formula; space group; case; theory; cell volume per atom [Å3/atom]; lab value
Ba3B2Ti3O12; No. 189; biaxially strained by -0.8% in the (0001) plane; DFT-PBEsol; 12.5; unstrained Ba3B2Ti3O12 (P-62m): volume 13.03 Å³/atom (diffraction)